M-LiTa3O8 | HSE06 hybrid DFT | lattice thermal conductivity along the most conductive direction at 300 K from the Boltzmann transport equation with HSE06 3.36 W/m·K
BaSrCoN2 in C2/m, temperature: 300 | HSE06 hybrid DFT (remark: without scattering by spins, k-mesh untested) | lattice thermal conductivity along the most conductive direction at 300 K from the Boltzmann transport equation with HSE06 4.08 W/m·K | isotropic average of κl at 300 K in the absence of isotopic disorder (HSE06 Boltzmann transport calculation) 3.38 W/m·K | κL along a at 300 K (HSE06, BTE) 2.63 W/m·K | BTE-calculated LTC along the b axis at 300 K using HSE06 3.50 W/m·K | component of the lattice thermal conductivity tensor along c at 300 K (DFT-HSE06, BTE) 3.12 W/m·K
Y3AuO in Pnma, #62, temperature: 300 | HSE06 hybrid DFT (remark: without scattering by electrons; metallic, and in good metals electrons carry most of the heat; the lattice part leaves out scattering by electrons, so may be too high) | lattice thermal conductivity along the most conductive direction at 300 K from the Boltzmann transport equation with HSE06 3.31 W/m·K | isotropic average of κl at 300 K in the absence of isotopic disorder (HSE06 Boltzmann transport calculation) 2.98 W/m·K | κL along a at 300 K (HSE06, BTE) 3.31 W/m·K | BTE-calculated LTC along the b axis at 300 K using HSE06 2.65 W/m·K | component of the lattice thermal conductivity tensor along c at 300 K (DFT-HSE06, BTE) 2.98 W/m·K
Li2Mg3Si2 in R3m | HSE06 hybrid DFT | lattice thermal conductivity along the most conductive direction at 300 K from the Boltzmann transport equation with HSE06 3.41 W/m·K | HSE06 gain in phonon thermal conductivity at 300 K on removing isotope scattering 1.0 %
Y2FeCrO6 in P21/c, temperature: 300 | HSE06 hybrid DFT (remark: without scattering by spins) | lattice thermal conductivity along the most conductive direction at 300 K from the Boltzmann transport equation with HSE06 6.58 W/m·K | isotropic average of κl at 300 K in the absence of isotopic disorder (HSE06 Boltzmann transport calculation) 6.32 W/m·K | κL along a at 300 K (HSE06, BTE) 6.31 W/m·K | BTE-calculated LTC along the b axis at 300 K using HSE06 6.15 W/m·K | component of the lattice thermal conductivity tensor along c at 300 K (DFT-HSE06, BTE) 6.58 W/m·K
Ba2Hf7O16 in R-3, #148, temperature: 300 | HSE06 hybrid DFT | lattice thermal conductivity along the most conductive direction at 300 K from the Boltzmann transport equation with HSE06 5.89 W/m·K | isotropic average of κl at 300 K in the absence of isotopic disorder (HSE06 Boltzmann transport calculation) 4.63 W/m·K | HSE06-BTE ratio of four-phonon to total scattering for heat-conducting modes at T = 300 K 7.5 % | Λ50 at 300 K (phonon BTE, HSE06) 30.4 nm | κL along a at 300 K (HSE06, BTE) 3.99 W/m·K | BTE-calculated LTC along the b axis at 300 K using HSE06 3.99 W/m·K
Cu2ZnSiSeS3 in Cm, #8, temperature: 300 | HSE06 hybrid DFT | lattice thermal conductivity along the most conductive direction at 300 K from the Boltzmann transport equation with HSE06 6.32 W/m·K | isotropic average of κl at 300 K in the absence of isotopic disorder (HSE06 Boltzmann transport calculation) 5.91 W/m·K | HSE06-BTE ratio of four-phonon to total scattering for heat-conducting modes at T = 300 K 12.4 % | Λ50 at 300 K (phonon BTE, HSE06) 146.2 nm | κL along a at 300 K (HSE06, BTE) 6.30 W/m·K | BTE-calculated LTC along the b axis at 300 K using HSE06 5.70 W/m·K
OsAl3 in P42/mnm, #136 | HSE06 hybrid DFT | lattice thermal conductivity along the most conductive direction at 300 K from the Boltzmann transport equation with HSE06 12.25 W/m·K
rock-salt CaO in Fm-3m | HSE06 hybrid DFT | lattice thermal conductivity along the most conductive direction at 300 K from the Boltzmann transport equation with HSE06 25.48 W/m·K
NiFe2O4 in P4122, #91, temperature: 300 | HSE06 hybrid DFT (remark: without scattering by spins) | lattice thermal conductivity along the most conductive direction at 300 K from the Boltzmann transport equation with HSE06 26.34 W/m·K | isotropic average of κl at 300 K in the absence of isotopic disorder (HSE06 Boltzmann transport calculation) 25.31 W/m·K | κL along a at 300 K (HSE06, BTE) 24.50 W/m·K | BTE-calculated LTC along the b axis at 300 K using HSE06 24.50 W/m·K | component of the lattice thermal conductivity tensor along c at 300 K (DFT-HSE06, BTE) 26.34 W/m·K; vs experimental value: NiFe2O4 (Fd-3m): thermal conductivity = 12.3 W/(m K) (polycrystal, 93.3% dense, 300 K, laser flash diffusivity)
Ca4PdO6 in R-3c, #167, temperature: 300 | HSE06 hybrid DFT | lattice thermal conductivity along the most conductive direction at 300 K from the Boltzmann transport equation with HSE06 5.02 W/m·K | isotropic average of κl at 300 K in the absence of isotopic disorder (HSE06 Boltzmann transport calculation) 3.81 W/m·K | HSE06-BTE ratio of four-phonon to total scattering for heat-conducting modes at T = 300 K 9.7 % | Λ50 at 300 K (phonon BTE, HSE06) 11.9 nm | κL along a at 300 K (HSE06, BTE) 3.17 W/m·K | BTE-calculated LTC along the b axis at 300 K using HSE06 3.17 W/m·K
CuCd2AlTe4 in I-4, temperature: 300 | HSE06 hybrid DFT | lattice thermal conductivity along the most conductive direction at 300 K from the Boltzmann transport equation with HSE06 4.94 W/m·K | isotropic average of κl at 300 K in the absence of isotopic disorder (HSE06 Boltzmann transport calculation) 4.84 W/m·K | HSE06-BTE ratio of four-phonon to total scattering for heat-conducting modes at T = 300 K 17.0 % | Λ50 at 300 K (phonon BTE, HSE06) 154.7 nm | κL along a at 300 K (HSE06, BTE) 4.94 W/m·K | BTE-calculated LTC along the b axis at 300 K using HSE06 4.94 W/m·K
antiperovskite Na3OBr, temperature: 300 | HSE06 hybrid DFT | lattice thermal conductivity along the most conductive direction at 300 K from the Boltzmann transport equation with HSE06 1.99 W/m·K | isotropic average of κl at 300 K in the absence of isotopic disorder (HSE06 Boltzmann transport calculation) 1.99 W/m·K | HSE06-BTE ratio of four-phonon to total scattering for heat-conducting modes at T = 300 K 29.8 % | Λ50 at 300 K (phonon BTE, HSE06) 2.6 nm | κL along a at 300 K (HSE06, BTE) 1.99 W/m·K | BTE-calculated LTC along the b axis at 300 K using HSE06 1.99 W/m·K
CdInPSe in R3m, #160, temperature: 300 | HSE06 hybrid DFT | lattice thermal conductivity along the most conductive direction at 300 K from the Boltzmann transport equation with HSE06 12.88 W/m·K | isotropic average of κl at 300 K in the absence of isotopic disorder (HSE06 Boltzmann transport calculation) 12.52 W/m·K | HSE06-BTE ratio of four-phonon to total scattering for heat-conducting modes at T = 300 K 17.1 % | Λ50 at 300 K (phonon BTE, HSE06) 209.0 nm | κL along a at 300 K (HSE06, BTE) 12.88 W/m·K | BTE-calculated LTC along the b axis at 300 K using HSE06 12.88 W/m·K
AgCuHgGeTe4 in I-4, #82, temperature: 300 | HSE06 hybrid DFT (remark: k-mesh untested) | lattice thermal conductivity along the most conductive direction at 300 K from the Boltzmann transport equation with HSE06 1.53 W/m·K | isotropic average of κl at 300 K in the absence of isotopic disorder (HSE06 Boltzmann transport calculation) 1.52 W/m·K | κL along a at 300 K (HSE06, BTE) 1.53 W/m·K | BTE-calculated LTC along the b axis at 300 K using HSE06 1.53 W/m·K | component of the lattice thermal conductivity tensor along c at 300 K (DFT-HSE06, BTE) 1.46 W/m·K
ZnSe in P63mc, #186 | HSE06 hybrid DFT | lattice thermal conductivity along the most conductive direction at 300 K from the Boltzmann transport equation with HSE06 15.69 W/m·K
PtSnO4 in I41md, #109, temperature: 300 | HSE06 hybrid DFT | lattice thermal conductivity along the most conductive direction at 300 K from the Boltzmann transport equation with HSE06 48.51 W/m·K | isotropic average of κl at 300 K in the absence of isotopic disorder (HSE06 Boltzmann transport calculation) 36.88 W/m·K | HSE06-BTE ratio of four-phonon to total scattering for heat-conducting modes at T = 300 K 7.1 % | Λ50 at 300 K (phonon BTE, HSE06) 102.5 nm | κL along a at 300 K (HSE06, BTE) 29.52 W/m·K | BTE-calculated LTC along the b axis at 300 K using HSE06 29.52 W/m·K
Gd3CuO6 in P-1, temperature: 300, grain: 20 | HSE06 hybrid DFT (remark: without scattering by spins) | lattice thermal conductivity along the most conductive direction at 300 K from the Boltzmann transport equation with HSE06 3.88 W/m·K | isotropic average of κl at 300 K in the absence of isotopic disorder (HSE06 Boltzmann transport calculation) 3.43 W/m·K | κL along a at 300 K (HSE06, BTE) 3.70 W/m·K | BTE-calculated LTC along the b axis at 300 K using HSE06 3.60 W/m·K | component of the lattice thermal conductivity tensor along c at 300 K (DFT-HSE06, BTE) 2.93 W/m·K
MgSn2O5 in Cmcm, #63 | HSE06 hybrid DFT | lattice thermal conductivity along the most conductive direction at 300 K from the Boltzmann transport equation with HSE06 12.27 W/m·K
CuMg2AlS4 in I-42m, #121, temperature: 300 | HSE06 hybrid DFT | lattice thermal conductivity along the most conductive direction at 300 K from the Boltzmann transport equation with HSE06 5.57 W/m·K | isotropic average of κl at 300 K in the absence of isotopic disorder (HSE06 Boltzmann transport calculation) 5.28 W/m·K | HSE06-BTE ratio of four-phonon to total scattering for heat-conducting modes at T = 300 K 14.8 % | Λ50 at 300 K (phonon BTE, HSE06) 96.4 nm | κL along a at 300 K (HSE06, BTE) 5.06 W/m·K | BTE-calculated LTC along the b axis at 300 K using HSE06 5.06 W/m·K
AgHg2AlTe4 in I-42m, #121 | HSE06 hybrid DFT | lattice thermal conductivity along the most conductive direction at 300 K from the Boltzmann transport equation with HSE06 1.25 W/m·K
LiBaSb in P63/mmc, #194, temperature: 300 | HSE06 hybrid DFT | lattice thermal conductivity along the most conductive direction at 300 K from the Boltzmann transport equation with HSE06 3.53 W/m·K | isotropic average of κl at 300 K in the absence of isotopic disorder (HSE06 Boltzmann transport calculation) 3.46 W/m·K | HSE06-BTE ratio of four-phonon to total scattering for heat-conducting modes at T = 300 K 26.1 % | Λ50 at 300 K (phonon BTE, HSE06) 23.7 nm | κL along a at 300 K (HSE06, BTE) 3.53 W/m·K | BTE-calculated LTC along the b axis at 300 K using HSE06 3.53 W/m·K
WTe3O12 in P-1, #2 | HSE06 hybrid DFT | lattice thermal conductivity along the most conductive direction at 300 K from the Boltzmann transport equation with HSE06 34.87 W/m·K
Cs3AuGe4 in Pmmn, temperature: 300 | HSE06 hybrid DFT | lattice thermal conductivity along the most conductive direction at 300 K from the Boltzmann transport equation with HSE06 0.53 W/m·K | isotropic average of κl at 300 K in the absence of isotopic disorder (HSE06 Boltzmann transport calculation) 0.36 W/m·K | HSE06-BTE ratio of four-phonon to total scattering for heat-conducting modes at T = 300 K 18.7 % | Λ50 at 300 K (phonon BTE, HSE06) 9.8 nm | κL along a at 300 K (HSE06, BTE) 0.30 W/m·K | BTE-calculated LTC along the b axis at 300 K using HSE06 0.24 W/m·K
MgB4 in Pnma, #62, temperature: 300 | HSE06 hybrid DFT | lattice thermal conductivity along the most conductive direction at 300 K from the Boltzmann transport equation with HSE06 17.83 W/m·K | isotropic average of κl at 300 K in the absence of isotopic disorder (HSE06 Boltzmann transport calculation) 16.30 W/m·K | HSE06-BTE ratio of four-phonon to total scattering for heat-conducting modes at T = 300 K 9.1 % | Λ50 at 300 K (phonon BTE, HSE06) 31.0 nm | κL along a at 300 K (HSE06, BTE) 13.16 W/m·K | BTE-calculated LTC along the b axis at 300 K using HSE06 17.83 W/m·K
baddeleyite-type NbON in P21/c, #14, temperature: 300 | HSE06 hybrid DFT | lattice thermal conductivity along the most conductive direction at 300 K from the Boltzmann transport equation with HSE06 21.21 W/m·K | isotropic average of κl at 300 K in the absence of isotopic disorder (HSE06 Boltzmann transport calculation) 20.58 W/m·K | HSE06-BTE ratio of four-phonon to total scattering for heat-conducting modes at T = 300 K 2.4 % | Λ50 at 300 K (phonon BTE, HSE06) 53.4 nm | κL along a at 300 K (HSE06, BTE) 20.09 W/m·K | BTE-calculated LTC along the b axis at 300 K using HSE06 21.21 W/m·K
Ga5P3Te3 in Cm, temperature: 300, grain: 20 | HSE06 hybrid DFT | lattice thermal conductivity along the most conductive direction at 300 K from the Boltzmann transport equation with HSE06 10.73 W/m·K | isotropic average of κl at 300 K in the absence of isotopic disorder (HSE06 Boltzmann transport calculation) 9.94 W/m·K | HSE06-BTE ratio of four-phonon to total scattering for heat-conducting modes at T = 300 K 6.4 % | Λ50 at 300 K (phonon BTE, HSE06) 127.4 nm | κL along a at 300 K (HSE06, BTE) 10.68 W/m·K | BTE-calculated LTC along the b axis at 300 K using HSE06 9.34 W/m·K
OsGa3 in P42/mnm | HSE06 hybrid DFT | lattice thermal conductivity along the most conductive direction at 300 K from the Boltzmann transport equation with HSE06 7.58 W/m·K
MgCd2(PO4)2 in P-1, #2 | HSE06 hybrid DFT | lattice thermal conductivity along the most conductive direction at 300 K from the Boltzmann transport equation with HSE06 3.69 W/m·K
Li5Ni3Ti2O10 in P-1, #2, temperature: 300 | HSE06 hybrid DFT (remark: without scattering by spins) | lattice thermal conductivity along the most conductive direction at 300 K from the Boltzmann transport equation with HSE06 5.80 W/m·K | isotropic average of κl at 300 K in the absence of isotopic disorder (HSE06 Boltzmann transport calculation) 5.37 W/m·K | κL along a at 300 K (HSE06, BTE) 5.61 W/m·K | BTE-calculated LTC along the b axis at 300 K using HSE06 5.08 W/m·K | component of the lattice thermal conductivity tensor along c at 300 K (DFT-HSE06, BTE) 5.16 W/m·K
CuZn3InS5 in P1, #1 | HSE06 hybrid DFT | lattice thermal conductivity along the most conductive direction at 300 K from the Boltzmann transport equation with HSE06 12.57 W/m·K
AlAsO4 in P3121, #152, temperature: 300 | HSE06 hybrid DFT | lattice thermal conductivity along the most conductive direction at 300 K from the Boltzmann transport equation with HSE06 5.76 W/m·K | isotropic average of κl at 300 K in the absence of isotopic disorder (HSE06 Boltzmann transport calculation) 3.85 W/m·K | HSE06-BTE ratio of four-phonon to total scattering for heat-conducting modes at T = 300 K 31.7 % | Λ50 at 300 K (phonon BTE, HSE06) 35.4 nm | κL along a at 300 K (HSE06, BTE) 2.90 W/m·K | BTE-calculated LTC along the b axis at 300 K using HSE06 2.90 W/m·K